Computed values

| crystal | space group | system | functional | remark | result | expt. |
|---|---|---|---|---|---|---|
| Ag5AuIn2 | C222 | - | LDA | - | calculated band-gap energy 0.00 eV | - |
| beta-Y2Si2O7 | C2/m | under uniaxial strain of +2% in the [001] direction | PET-OMat-S (machine-learned potential) | - | mean atomic volume 13.4 Å³ per atom | unstrained Y2Si2O7 (C2/m): volume = 12.91 Å³/atom (100 K, diffraction) |
| Hf2Zr2AuCu | C2/m | -4.5% biaxial strain parallel to (010) | PBEsol | - | D(E) averaged from about 0.2 eV below to about 0.2 eV above E_F 0.632 states/eV per atom; strain energy E_s 49.61 meV/atom; mean biaxial stress (tension positive) -9.011 GPa | - |
| TaSbO5 | I4mm | - | RPBE | - | electron band mass 0.93 m₀ | - |
| tetragonal BaO2 | I4/mmm | - | HSE03 | - | calculated minimum direct band gap 3.606 eV | - |
| EuZn2CSe | P3m1 | - | MACE-MPA-0 (machine-learned potential) | - | C44 37.11 GPa | - |
| ferroelectric orthorhombic ZrO2 | - | -0.5% biaxial strain parallel to (001) | PBE0@PBE | - | calculated minimum direct band gap 6.767 eV | unstrained ZrO2 (monoclinic, P21/c): smallest direct gap = 5.3 eV (electron energy loss spectroscopy) |
| cubic ReO3 | - | - | PET-OMat-S (machine-learned potential) | - | mean atomic volume 13.6 Å³ per atom | volume = 13.02 Å³/atom (diffraction) |
| GaBNP | R3m | - | PBE+D3 | - | calculated minimum direct band gap 0.692 eV | - |
| GaSb | - | - | PBE | - | mean atomic volume 30.0 Å³ per atom | - |
| rutile HfO2 | P42/mnm | - | GW (G0W0 from PBE) | - | calculated minimum direct band gap 5.488 eV | HfO2 (phase not stated): smallest direct gap = 5.9 eV |
| cubic SrRuO3 | Pm-3m | - | PBE | - | mean atomic volume 12.5 Å³ per atom | SrRuO3 (Pnma): volume = 12.08 Å³/atom (diffraction) |
| RhSn | P63/mmc | - | PBE | - | mean atomic volume 19.6 Å³ per atom | RhSn (P213): volume = 16.92 Å³/atom (diffraction) |
| NbWS2Se2 | - | sheet, -0.5% uniaxial strain along a shortest lattice vector | PBE | doubtful | work function 5.34 eV | - |
| Nb3Al3C5 | P63/mmc | - | PBEsol | - | K_0 233 GPa | - |
| PdAuAl4 | R-3m | at 10 GPa | PBE | - | relative volume variation -7.510 % | - |
| RbLaAl2Ge2 | Pmm2 | - | PBEsol | - | calculated band-gap energy 0.00 eV | - |
| SiO2 | P6222 | +2.4% biaxial strain in the (10-10) plane | mBJ | - | calculated band-gap energy 7.91 eV | unstrained SiO2 (quartz, P3121): band gap = 9.0 eV (approximate) |
| IrPtGeSi | Pmn21 | - | r2SCAN | - | ΔH_f -0.61 eV per atom | - |
| La4Al3FeO12 | Im-3m | - | r2SCAN | - | calculated band-gap energy 0.00 eV | - |
| AgCuAl4 | P4/mmm | at 2.5 GPa | PET-OMat-S (machine-learned potential) | - | mean atomic volume 17.3 Å³ per atom | - |
| InBAlN3 | Cm | - | PET-OMAD-S (machine-learned potential) | - | ΔH_f -0.58 eV per atom | - |
| B5P3AsSb | R3m | - | LAK | - | calculated band-gap energy 0.51 eV | - |
| ZnO | - | - | PBEsol+U | - | mean atomic volume 11.2 Å³ per atom | volume = 11.90 Å³/atom (293 K, diffraction) |
| TiWN2 | P-6m2 | - | PBE | - | D(E) averaged from about 0.2 eV below to about 0.2 eV above E_F 0.218 states/eV per atom; average v_F 2.362 10⁵ m/s | - |
| In3GaN2As2 | R3m | - | SevenNet-l3i5 (machine-learned potential) | - | C44 18.21 GPa; Poisson's ratio (Voigt–Reuss–Hill average) 0.369; empirical-model Hv 3.205 GPa; longitudinal wave velocity of the polycrystalline aggregate 4.144 km s⁻¹; v_t (polycrystal) 1.888 km s⁻¹; Debye temperature from elastic constants 231.0 K | - |
| MgAlCH | P4/mmm | under uniaxial strain of -1.5% in the [110] direction | RPBE | - | D(E) averaged from about 0.2 eV below to about 0.2 eV above E_F 0.114 states/eV per atom; strain energy E_s 1.156 meV/atom; applied uniaxial stress (σ > 0 for tension) -2.441 GPa | - |
| ordered Hf0.5Zr0.5O2 | P21/c | - | LDA | - | total-energy difference E − E_I-4m2 10.50 meV/atom | - |
| vacancy-ordered double perovskite Cs2SnI6 | - | +2% strain along [001], no Poisson relaxation | HSE06 | - | calculated minimum direct band gap 1.004 eV | - |
| ZrHf3O8 | Cmmm | - | LDA | - | K_0 233 GPa | - |
| ordered W0.875Mo0.125 | C2/m | +1% biaxial strain parallel to (001) | PBE | - | maximum first-shell bond length around molybdenum 2.783 Å; strain perpendicular to the (001) plane -0.812 % | - |
| ferroelectric LiNbO3 | R3c | +1.5% biaxial strain in the (0001) plane, other dimensions held | PBE | - | mean nearest-neighbor separation 1.938 Å; shortest Nb–neighbor distance in the first coordination shell 1.887 Å; maximum first-shell bond length around niobium 1.887 Å | - |